Computed values

orthorhombic PbO (Pmn2₁, #31); optB88-vdW; mean atomic volume 20.7 A^3/atom; vs expt.: PbO (P4/nmm): volume 19.67 Å³/atom (182 K, diffraction)
cubic HgCsCl₃ (Pm3̄m, #221), -0.75% uniaxial strain along [110]; DFT-PBE; strain-induced change in total energy 0.141 meV atom⁻¹; axial stress under uniaxial loading (tensile positive) -0.185 GPa
Hf (Ibam); DFT-r2SCAN; mass per unit volume 13.24 g/cm3; mean NN distance 2.986 Å; cell parameter a 5.454 Å; b-axis lattice constant 8.161 Å; length of lattice vector c 6.033 Å; minimum Hf–neighbor distance d_min 2.972 Å; vs expt.: Hf (α, P63/mmc): density 13.1 g/cm³ (300 K)
trigonal MoTa₂ (P3̄m1, #164); EAM (force field); bulk modulus B0 218 GPa
InGaTe2 (I222), +0.8% biaxial strain in the (001) plane; DFT-PBE; theoretical bandgap energy 0.00 eV
cubic SnZrCa₂O₆ (Fm3̄m, #225); DFT (LDA); formation energy -3.00 eV per atom
monoclinic K₂As₄S₇ (C2/c, #15); DFT-PBEsol; formation energy -0.47 eV per atom
hexagonal MoWS₂Se₂ (P6̄m2, #187), +3% biaxial strain in the (0001) plane, other dimensions held; DFT-PBEsol (remark: doubtful: the gap is so narrow that the bands may be crossed or inverted); theoretical bandgap energy 0.09 eV; vs expt.: MoWS2Se2 (alloy, P63/mmc): optical gap 1.74 eV (nanostructure, UV-Vis absorbance)
orthorhombic NbTiSiGe (Pmm2, #25); r2SCAN+rVV10; DOS within ~0.2 eV of EF 0.486 states/eV per atom
monoclinic NbBi₂Y₄SbSe₁₄ (C2/m, #12); PBE0 (remark: doubtful: the run may have ended in a false, metastable or unconverged electronic or spin state); theoretical bandgap energy 0.00 eV
Sn2BiTaO6 (Pmm2); rev-vdW-DF2; CBM effective mass 0.60 mₑ
SiGe (P63/mmc), at 2 GPa; rSCAN; DOS within ~0.2 eV of EF 0.330 states/eV per atom; mean Fermi velocity ⟨vF⟩ 11.92 10⁵ m/s